Compound  Space group  Case  Method  Remark  Result  measured
BiV₄NaO₈  R3m, #160  -  PBE  doubtful  density of states within about 0.4 eV of the Fermi level 0.527 states/eV per atom  -
Al₅CuTi₂IrCo  Pm, #6  -  revTPSS  doubtful: it includes the strain energy of another functional's geometry  formation energy -0.5 eV per atom  -
TaTiC₂  P4/mmm, #123  -  PBEsol  -  density of states within about 0.2 eV of the Fermi level 0.295 states/eV per atom; mean Fermi velocity 6.871 10⁵ m/s  -
PbRuSb2  R3m  at 4 GPa  PBE  -  density of states within about 0.2 eV of the Fermi level 0.726 states/eV per atom; mean Fermi velocity 4.538 10⁵ m/s  -
diamond cubic Si  Fd-3m, #227  -  GFN1-xTB (tight binding)  -  Vickers hardness (empirical estimate) 7.071 GPa; longitudinal speed of sound in a polycrystal 8.308 km/s; transverse speed of sound in a polycrystal 4.698 km/s; elastic Debye temperature 555.3 K  Knoop hardness 1150 kgf/mm² (cubic, 298 K), longitudinal speed of sound 9 km/s (anisotropic), transverse speed of sound 5.34 km/s, Debye temperature 645 K (cubic, single crystal)
GeSiO₄  Cmmm, #65  -1.2% [001] uniaxial strain  GW (G₀W₀@PBE)  -  calculated smallest direct gap 5.707 eV  -
MgMnZnN3  Cc  spins alternating (001) planes  r2SCAN  -  net magnetic moment 0.0 μB per atom  -
Ni₃PtFe₃  R3m, #160  (0001) plane strained biaxially by -1.2%  PET-OMat-S (machine-learned potential)  -  volume 12 Å³ per atom  -
Bi₃AlIn₂  P3m1, #156  -  PBE  -  formation energy 0.0 eV per atom  -
Ti2CoAl3  P4mm  at 7.5 GPa  WC  -  density of states within about 0.2 eV of the Fermi level 0.754 states/eV per atom  -
γ-CuCl  -  -  GW (G₀W₀@PBE)  -  calculated smallest direct gap 1.330 eV  band gap 3.4 eV (0 K)
AuAgO₂  P-3m1, #164  -  PBE  doubtful: it includes the strain energy of another functional's geometry  formation energy 0.2 eV per atom  -
TaTiSi₄  Amm2, #38  (001) plane strained biaxially by +1.5%  r2SCAN  -  density of states within about 0.2 eV of the Fermi level 0.393 states/eV per atom  -
LiF₂H  R-3m, #166  (0001) plane strained biaxially by -2%  PBE  -  energy relative to the unstrained cell 2.832 meV/atom; mean in-plane stress, positive in tension -1.802 GPa  -
C54 TiSi2  Fddd  +3% biaxial strain in the (010) plane  PBE  -  lattice constant a 4.952 Å; lattice constant b 8.232 Å; lattice constant c 8.816 Å; density 3.846 g/cm³; mean distance to the nearest neighbour 2.611 Å; shortest distance from Ti to its first shell of neighbours 2.628 Å  TiSi2 (Fddd): a = 4.8, b = 8.27, c = 8.55 Å (quoted from Rosenkranz and Frommeyer, on the paper's own axes); unstrained TiSi2 (C54, Fddd): density 4.04 g/cm³
Al₂CuIr  P4mm, #99  -  r2SCAN  -  formation energy -0.5 eV per atom  -
Ti₄C₃N  Pm-3m, #221  constrained to the Zr₄C₃N lattice  PBE  -  calculated band gap 0.0 eV  -
ZnMgO₂  R-3m, #166  (0001) plane strained biaxially by -3%  MACE-MPA-0 (machine-learned potential)  -  volume 9 Å³ per atom  -
Au  Fm-3m  -  PET-OMat-S (machine-learned potential)  -  bulk modulus 131 GPa  bulk modulus 167 GPa (fcc, 298 K)
TiSiC₂  R3m, #160  -  PET-OMat-S (machine-learned potential)  -  shear modulus (Hill average) 66.61 GPa; Young's modulus (Hill average) 177.0 GPa; elastic constant C11 315.5 GPa; elastic constant C12 99.15 GPa; elastic constant C13 92.91 GPa; elastic constant C33 347.7 GPa  -
Mg₂SbI  R3m, #160  -  vdW-DF2  doubtful: the gap is so narrow that the bands may be crossed or inverted  calculated band gap 0.1 eV  -
Ti₅HfC₃N₃  Cm, #8  (100) plane strained biaxially by +3.6%  PET-MAD-S 1.6 (machine-learned potential)  -  volume 11 Å³ per atom  -
KLaHf2O6  Amm2  -  PBEsol  -  mean electronic relative permittivity 4.566; long-wavelength refractive index (mean over directions) 2.137  -
WZ AlAs  -  -  PET-OMAD-S (machine-learned potential)  without LO-TO splitting  highest zone-center phonon frequency 355 cm⁻¹  AlAs (zinc blende, F-43m): highest zone-centre phonon 363 cm⁻¹ (Raman)
SnSi₃Ge₄  P-4m2, #115  -  PBE  -  lattice constant a 4.057 Å; lattice constant c 11.54 Å; density 4.315 g/cm³; mean distance to the nearest neighbour 2.467 Å  -
body-centered cubic Al  -  -  PBE  -  volume 17 Å³ per atom  Al (Fm-3m): volume 16.41 Å³/atom (diffraction)
Cu₃Ni₂  I4/mmm, #139  +1% [110] uniaxial strain  r2SCAN  doubtful  density of states within about 0.2 eV of the Fermi level 0.715 states/eV per atom  -
zinc-blende InSb  F-43m, #216  (111) plane strained biaxially by -1%  PET-OMat-S (machine-learned potential)  -  energy relative to the unstrained cell 1.857 meV/atom; mean in-plane stress, positive in tension -0.836 GPa  -
Na2In2S3  C2/m  +0.8% biaxial strain in the (010) plane  PBE  -  volume 26 Å³ per atom  -
CuNa₄O₃  Cc, #9  -  PBEsol  -  largest spin moment on one atom 0.451 μB  -
RuCoNiAl3  P4mm  -  PBEsol  -  density of states within about 0.2 eV of the Fermi level 0.414 states/eV per atom  -
NiPtPdRu  Pmmm, #47  -  PBE  -  density of states within about 0.2 eV of the Fermi level 1.647 states/eV per atom; mean Fermi velocity 2.799 10⁵ m/s  -